Calculated properties

rock salt sodium bromide, +3% biaxial strain in the (111) plane, other dimensions held; HSE06@PBE; calculated minimum direct energy gap: 5.046 eV; vs lab value: unstrained NaBr (NaCl structure, Fm-3m): band gap 7.5 eV
ordered Ga0.5In0.5N (R3m, No. 160); PBE0@PBE; calculated minimum direct energy gap: 1.773 eV; vs lab value: Ga0.5In0.5N (alloy, wurtzite, P63mc): band gap 1.75 eV (film, 295 K, optical absorption)
ordered Sn0.25Si0.75 (Fmm2, No. 42), +0.5% biaxial strain in the (001) plane; r2SCAN0; calculated minimum direct energy gap: 1.561 eV
AlBP2 (P3m1, No. 156), +3% uniaxial strain along [1-100]; LDA; calculated minimum direct energy gap: 1.004 eV
cubic cerium dioxide, +2% uniaxial strain along [111], other dimensions held; WC; calculated minimum direct energy gap: 1.993 eV; vs lab value: unstrained CeO2 (cubic fluorite, Fm-3m): smallest direct gap 3.27 eV (powder, UV-vis absorption)
alpha-lithia, +2% biaxial strain in the (001) plane; mBJ; calculated minimum direct energy gap: 7.172 eV
antiperovskite potassium auride oxide, at 3 GPa; PBE; calculated minimum direct energy gap: 0.514 eV
cubic aluminum antimonide, at 2 GPa; GW (G₀W₀@PBE); calculated minimum direct energy gap: 2.586 eV; vs lab value: AlSb (F-43m) at ambient pressure: smallest direct gap 2.22 eV (300 K)
Cs3Bi (caesium bismuthide) (Fm-3m, No. 225); PBE+D3; calculated minimum direct energy gap: 0.654 eV
C (carbon) (Fd-3m, No. 227), -1.6% biaxial strain in the (001) plane; GFN1-xTB (tight binding); calculated minimum direct energy gap: 5.858 eV; vs lab value: unstrained C (diamond, Fd-3m): smallest direct gap 7.3 eV (298 K)
K2Te (potassium telluride) (Fm-3m, No. 225), -1% biaxial strain in the (001) plane; HSE06; calculated minimum direct energy gap: 3.004 eV
zinc-blende CdS (F-43m), -1.5% biaxial strain in the (111) plane; LDA; calculated minimum direct energy gap: 1.140 eV; vs lab value: unstrained CdS (sphalerite, F-43m): band gap 2.4 eV
rock salt magnesia, +1.6% uniaxial strain along [001], other dimensions held; HSE06@PBE; calculated minimum direct energy gap: 6.319 eV; vs lab value: unstrained MgO (magnesia, Fm-3m): band gap 7.8 eV
GaYN2 (P-4m2, No. 115), -2% biaxial strain in the (001) plane; PBE0@PBE; calculated minimum direct energy gap: 3.727 eV
AlH3 (alane) (R-3c, No. 167), -1% biaxial strain in the (10-10) plane; PBE; calculated minimum direct energy gap: 2.121 eV; vs lab value: unstrained AlH3 (R-3c): optical gap 3.72 eV (powder, UV-vis diffuse reflectance absorption edge)
KO3Cl phase II (R3m); HSE06; calculated minimum direct energy gap: 6.689 eV; vs lab value: KO3Cl (P21/m): band gap 8.0 eV (reflection and photoemission yield spectra)
rock salt calcium telluride; PBEsol; calculated minimum direct energy gap: 2.450 eV
CsO3Cl (R3m, No. 160); B3LYP; calculated minimum direct energy gap: 7.352 eV
NaYS2 (sodium yttrium sulfide) (R-3m, No. 166); LDA; calculated minimum direct energy gap: 2.861 eV
ordered Sn0.5Ge0.5O2 (I-4m2, No. 119), -3% biaxial strain in the (100) plane; PW91; calculated minimum direct energy gap: 2.314 eV
CuLi2Sb (F-43m, No. 216), +1% uniaxial strain along [111]; GW (G₀W₀@PBE); calculated minimum direct energy gap: 1.371 eV
galena (lead(II) sulfide) (Fm-3m, No. 225); HSE06@PBE; calculated minimum direct energy gap: 0.622 eV; vs lab value: smallest direct gap 0.41 eV (rocksalt, 300 K)
α-LiAlO2 (R-3m), -3% uniaxial strain along [0001]; HSE06@PBE; calculated minimum direct energy gap: 8.467 eV
YKO2 (R-3m, No. 166); PBEsol; calculated minimum direct energy gap: 4.206 eV
ordered Sc0.5In0.5N (R3m, No. 160), +2.25% uniaxial strain along [11-20]; vdW-DF-C09; calculated minimum direct energy gap: 1.332 eV
B1 strontium selenide, at 4 GPa; PBE; calculated minimum direct energy gap: 2.687 eV; vs lab value: SrSe (NaCl type, Fm-3m) at ambient pressure: smallest direct gap 4.47 eV (single crystal, 2 K, direct gap at X point)
c-boron nitride; PBE; calculated minimum direct energy gap: 8.787 eV; vs lab value: BN (hexagonal (layered), P63/mmc): smallest direct gap 6.42 eV (film, 300 K, photocurrent excitation spectroscopy)
cubic zinc(II) selenide, +2% uniaxial strain along [001], other dimensions held; GW (G₀W₀@PBE); calculated minimum direct energy gap: 2.236 eV; vs lab value: unstrained ZnSe (zincblende, F-43m): band gap 2.82 eV (direct)
YKS2 (R-3m, No. 166); mBJ; calculated minimum direct energy gap: 3.973 eV
BaCu2Se2 (I4/mmm), -1% biaxial strain in the (001) plane; r2SCAN+SOC; calculated minimum direct energy gap: 0.612 eV; vs lab value: BaCu2Se2 (Pnma): optical gap 1.8 eV (roughly, at room temperature, by optical transmission and diffuse reflectance, on a polycrystal)
NaKTe (P4/nmm, No. 129); HSE06; calculated minimum direct energy gap: 2.863 eV
zinc blende aluminum arsenide (F-43m, No. 216), -1% uniaxial strain along [111]; PBEsol; calculated minimum direct energy gap: 1.866 eV; vs lab value: unstrained AlAs (F-43m): smallest direct gap 3.13 eV